r²SCAN gives rhombohedral LiCo₂CrS₄ (R3̄m) a mean atomic volume of 17 Å³ per atom.

PBE predicts that KBF4 (Ama2) has a mean atomic volume of 17 Å³ per atom. As measured, KBF4 (Pnma) has a volume of 11.61 Å³/atom (diffraction).